First-principles data

| formula | symmetry | case | theory | remark | result | experiment |
|---|---|---|---|---|---|---|
| Sn4SeSTe2 | P4/mmm | - | PBEsol | - | volume 28.3 Å³ per atom | - |
| Mg4AsCl5 | P-62m | - | PBEsol | - | lattice constant a 7.482 Å; lattice constant c 5.139 Å; density 2.329 g/cm³; mean distance to the nearest neighbour 2.518 Å | - |
| ordered Ge0.5Si2.5N4 | R-3m | - | r²SCAN+rVV10 | - | computed smallest direct gap 2.872 eV | - |
| Nb3ReS4Se4 | P3m1 | +1% biaxial strain in the (0001) plane | r²SCAN+D3(BJ) | - | volume 20.6 Å³ per atom | - |
| LiYZn4Ge4 | P4mm | - | PBE | doubtful: it includes the strain energy of another functional's geometry | formation energy -0.19 eV per atom | - |
| Ca2ZrTiO6 | P4/mmm | - | PW91 | - | hole mass (harmonic mean over directions) 1.443 m_e | - |
| In2Ga3N5 | R3m | +2% biaxial strain in the (0001) plane, other dimensions held | SCAN | - | computed band gap 0.40 eV | In2Ga3N5 (alloy, P63mc): band gap 2.05 eV (film, optical transmission) |
| Fe4ZnB4Si | Cmmm | spin-restricted | PW91 | - | density of states within about 0.2 eV of the Fermi level 0.610 states/eV per atom | - |
| AgCuAl | P3m1 | - | CHGNet 0.3.0 (machine-learned potential) | - | volume 15.3 Å³ per atom | - |
| ordered WS1.25Se0.75 | Pm | Pm ordering, 40% unlike pairs | PBE+D3(BJ) | - | formation energy -0.79 eV per atom | - |
| HfNI | - | sheet | rSCAN | - | ionization energy 5.29 eV | - |
| ZrNb | P21/m | - | r2SCAN | - | density of states within about 0.2 eV of the Fermi level 1.334 states/eV per atom; mean Fermi velocity 3.343 10⁵ m/s | - |
| 8H-SiC | P63mc | -1.5% uniaxial strain along [11-20] | optB88-vdW | - | electron effective mass 0.39 electron masses | unstrained SiC (phase not stated): electron mass 0.6 m_e (mean value) |
| Ga6P2As3Sb | Cm | - | PBE | doubtful: the gap is so narrow that the bands may be inverted | hole mass (harmonic mean over directions) 0.094 m_e | - |
| IrPt7Si8 | Pm | - | r2SCAN | - | lattice constant a 5.567 Å; lattice constant b 7.196 Å; lattice constant c 5.971 Å; density 12.37 g/cm³; mean distance to the nearest neighbour 2.414 Å; β of the conventional cell 90.22 ° | - |
| ordered Mg0.4Zn0.6O | R3m | - | SevenNet-0 (machine-learned potential) | without LO-TO splitting | highest zone-center phonon 613 cm⁻¹ | - |